When HfTaSi2C4 (P3m1) is calculated with DFT-PBEsol, the incompressibility is 192 GPa.

When TlMgInI2Br4 (C2) is calculated with DFT (r2SCAN), the calculated band gap E_g is 2.56 eV.

We ran TASK on Lu2S3 (R-3) and found that its calculated band gap E_g is 3.45 eV. Measurements on Lu2S3 (R-3c) find a band gap of 3.44 eV (295 K, optical absorption edge).

We ran HSE06+D3(BJ) on CdHg3O4 (Pm) (+1% biaxial strain in the (010) plane) and found that its calculated smallest valence-to-conduction band gap at the same k-point is 2.204 eV, its E_strain is 1.443 meV/atom and its mean in-plane stress (negative in compression) is 1.475 GPa.

When Mg6SO3Se2 (P1) (+3% (100) biaxial strain) is calculated with v2-sregTM, the calculated band gap E_g is 1.71 eV.

When La4GaPS2 (P2/m) is calculated with PET-OMat-S (machine-learned potential), the E_f is -1.59 eV per atom.

We ran DFT-PBEsol on Mg6Hf2ZrIn3 (C2/m) and found that its DOS within ~0.4 eV of E_F is 0.448 states/eV per atom, its Voigt–Reuss–Hill shear modulus is 46.67 GPa, its VRH Young's modulus is 115.3 GPa, its highest Γ-point phonon frequency of the simulation cell is 291.7 cm^-1, its mixing energy relative to Mg2HfIn and Mg2ZrIn in the P4/mmm structure is -0.049 meV/atom and its Hill-averaged Poisson ratio is 0.235.

When CaAlInO4 (P21/m) is calculated with DFT (r2SCAN), the electron effective mass m* is 0.37 m0.

When Rh3PtGa2 (P-3m1) is calculated with hybrid DFT (HSE06), the frequency of the lowest Γ-point optical mode (negative values denote imaginary frequencies) is 110.3 cm^-1.

When Ti6SeO5 (P-62m) (+2% (10-10) biaxial strain) is calculated with CHGNet 0.3.0 (machine-learned potential), the E_strain is 5.365 meV/atom and the mean in-plane stress (negative in compression) is 4.140 GPa.

We ran hybrid DFT (HSE06) on IrAl5 (Pmmm) (+1.6% (010) biaxial strain) and found that its DOS within ~0.2 eV of E_F is 0.311 states/eV per atom, its E_strain is 4.518 meV/atom and its mean in-plane stress (negative in compression) is 3.416 GPa.

When BaSrZnAs2 (Cmc21) is calculated with PET-OMat-S (machine-learned potential), the Voigt–Reuss–Hill shear modulus is 21.12 GPa, the VRH Young's modulus is 53.42 GPa, the Hill-averaged Poisson ratio is 0.265, the longitudinal wave velocity of the polycrystalline aggregate is 3.656 km s⁻¹, the polycrystalline shear wave velocity is 2.069 km s⁻¹ and the Debye characteristic temperature from elastic data is 221.4 K.

We ran Stillinger-Weber (force field) on Zn3CdSeS2Te (Cm) and found that its polycrystalline shear wave velocity is 2.653 km s⁻¹ and its Debye characteristic temperature from elastic data is 305.5 K.

When Sc6CoO12 (R-3) is calculated with hybrid DFT (HSE06), the DOS within ~0.4 eV of E_F is 0.109 states/eV per atom and the spin polarization around the Fermi energy is -89.85 %.

When Rb4H4TeS3 (Cm) is calculated with optB86b-vdW, the calculated band gap E_g is 1.23 eV.

When Ta2W3Ni (R-3m) is calculated with HSE03+SOC, the DOS within ~0.2 eV of E_F is 0.938 states/eV per atom.